## BeAgAuSiS4 in I-4
DFT (r2SCAN) results
volumetric mass density: 5.154 g/cm3
mean nearest-neighbour (NN) spacing: 2.226 angstrom
a: 5.573 angstrom
c: 9.756 angstrom
average nearest-neighbor distance around Ag (CN = 4): 2.553 angstrom
average nearest-neighbor distance around Au (CN = 4): 2.521 angstrom

## monoclinic Au3 Fe6 Ir1 Rh2 in C2/m
PBEsol+DMFT results
maximum long-time d-shell magnetic moment in the paramagnetic phase: 2.671 μB
maximum instantaneous local moment of a d shell: 2.862 μB

## orthorhombic elemental sulfur (S) in Cmcm, at 2 GPa
TPSSh results
theoretical smallest direct gap: 1.672 eV

## hexagonal close-packed elemental potassium
r²SCAN-L results
atomic volume: 73 Å³ per atom
experiment: K (Im-3m): volume = 75.62 Å³/atom (diffraction)

## orthorhombic Ge1 Ni8 Sn1 Y2 in Immm
hybrid DFT (HSE06) results
formation enthalpy: -0.4 eV/atom

## orthorhombic Al1 Si2 Zr2 in Immm
DFT (PBEsol) results
electron-phonon resistivity at 300 K: 22 μΩ·cm

## cubic Hf1 Li1 Pb1 Rh1 in F$\bar{4}$3m
PBEsol+DMFT results
theoretical E$_{gap}$: 1.1 eV

## monoclinic Br2 Cl1 Nb1 O1 in C2, -2.4% uniaxial strain along [100]
r²SCAN+D3(BJ)-ATM results
theoretical E$_{gap}$: 2.3 eV

## Cu2GeS3 in Cmc21
DFT (LDA) results
electron effective mass m*: 0.09 m0

## monoclinic Mg1 O2 V1 in C2/m, -1% uniaxial strain along [100]
DFT (r2SCAN) results
magnetization M: 0.0 μ_B/atom

## tetragonal zinc orthosilicate (Zn$_2$SiO$_4$) in I$\bar{4}$2d
DFT (PBEsol) results
static ε$_r$: 10
experiment: Zn2SiO4 (R-3): static permittivity = 6.6 (polycrystal, millimetre-wave dielectric measurement)

## cubic B1 Lu1 Ru3 in Pm$\bar{3}$m
DFT (r2SCAN) results
formation enthalpy: -0.3 eV/atom

## tetragonal As1 Au1 Cu2 Te4 in I$\bar{4}$2m, on the lattice of AgCu2AsTe4
DFT (r2SCAN) results
remark: without LO-TO splitting
maximum zone-center phonon frequency (no LO-TO splitting): 188 cm-1

## cubic Pd3 Zr1 in Pm$\bar{3}$m
PET-OMat-S (machine-learned potential) results
remark: without LO-TO splitting
maximum zone-center phonon frequency (no LO-TO splitting): 191 cm-1

## hexagonal Cs1 O4 Rb1 Sc2 in P$\bar{6}$m2
DFT (PBEsol) results
compression modulus: 104 GPa

## monoclinic Al2 B1 N1 P2 in Cm
revPBE0 results
theoretical smallest direct gap: 1.749 eV

## rhombohedral Fe5 Mn3 in R32
AM05 results
magnetization M: 2.4 μ_B/atom

## hexagonal P1 Rh1 Ta1 in P$\bar{6}$2m
DFT (PBEsol) results
mean density of states in a window of roughly ±0.2 eV centred on E$_F$: 0.538 states/eV per atom
Hill-averaged shear modulus G$_H$: 115.2 GPa
Hill-averaged Young's modulus: 300.7 GPa
C11: 412.7 GPa
C12: 196.0 GPa
C13: 183.4 GPa

## tetragonal Mo3 Ti1 V4 in P4/mmm
PBEsol+SOC results
mean density of states in a window of roughly ±0.2 eV centred on E$_F$: 1.312 states/eV per atom

## BaRuPb2O6 in R-3, on the lattice of CaRuPb2O6
DFT (r2SCAN) results
remark: without LO-TO splitting
maximum zone-center phonon frequency (no LO-TO splitting): 747 cm-1

## HfPtS4 in P-3m1, +2% biaxial strain in the (0001) plane, other dimensions held
rVV10 results
strain energy per atom: 9.774 meV atom⁻¹
average in-plane normal stress (+ tensile, − compressive): 3.642 GPa

## rhombohedral Mo2 V2 W1 in R$\bar{3}$m
DFT (PBEsol) results
electron-phonon resistivity at 300 K: 6 μΩ·cm

## tetragonal Ag1 Cu1 Si2 Sr1 in I$\bar{4}$m2
DFT (r2SCAN) results
ρλ product along [001]: 11.04 10⁻¹⁶ Ω m²

## tetragonal Cu2 Ir1 Pt1 in P4mm
DFT (r2SCAN) results
atomic volume: 13 Å³ per atom